DFT results

Q: What does rev-vdW-DF2 give for the point defect Ga_Cd (next to 6 Se) in ordered SnCdS0.5Se1.5 (Pm) (12.5% Ga doping)?
A: The lattice parameter a is 4.108 angstrom, the b-axis lattice constant is 4.117 angstrom, the unit-cell parameter c is 11.59 angstrom, the average distance from the dopant site to its 6 nearest neighbors is 2.897 angstrom and the relative change in volume per atom is -0.409 %.

Experiment gives SrCu2O3 (Cmmm) a = 3.931, b = 11.563, c = 3.493 Å (powder, diffraction, on the paper's own axes).
Task: estimate the r2SCAN meta-GGA result for SrCu2O3 (Cmmm).
Answer: lattice parameter a 3.927 angstrom, b-axis lattice constant 11.48 angstrom and unit-cell parameter c 3.512 angstrom

Q: What does PBE+D3(BJ) give for the point defect Br_Te (next to 3 Sb) in InSbTe3 (R3m) (4.76% Br doping)?
A: The lattice parameter a is 4.284 angstrom, the unit-cell parameter c is 29.23 angstrom, the average distance from the dopant site to its 3 nearest neighbors is 3.062 angstrom and the relative change in volume per atom is 0.657 %.

Task: estimate the GGA-PBEsol result for TiGeSi (F222).
Answer: lattice parameter a 4.880 angstrom, b-axis lattice constant 8.365 angstrom, unit-cell parameter c 8.629 angstrom, theoretical density 5.604 g/cc, mean NN distance 2.573 angstrom and shortest interatomic distance d_min 2.572 angstrom

Q: What does GGA-PBE give for the point defect Sb_Te (site 3 of 7) in Zn2Hg2Cd3Te7 (R3m) (14.3% Sb doping)?
A: The lattice parameter a is 4.550 angstrom, the unit-cell parameter c is 80.19 angstrom, the average distance from the dopant site to its 4 nearest neighbors is 2.855 angstrom and the relative change in volume per atom is -0.735 %.

Q: What does GGA-PBEsol give for ZrNbO4 (P-4m2)?
A: The lattice parameter a is 3.559 angstrom and the unit-cell parameter c is 5.060 angstrom.

Task: estimate the r2SCAN+D3(BJ) result for the point defect Sn_As (3-fold site) in arsenic(III) sulfide (As2S3) (C2/m) (25% Sn doping).
Answer: lattice parameter a 13.15 angstrom, b-axis lattice constant 3.570 angstrom, unit-cell parameter c 9.610 angstrom, average distance from the dopant site to its 3 nearest neighbors 2.597 angstrom and relative change in volume per atom 3.578 %

Task: estimate the GGA-PBEsol result for ordered PbS0.5Se0.5 (P4/nmm).
Answer: lattice parameter a 4.238 angstrom, unit-cell parameter c 12.02 angstrom, theoretical density 8.085 g/cc, mean NN distance 2.950 angstrom and shortest interatomic distance d_min 2.911 angstrom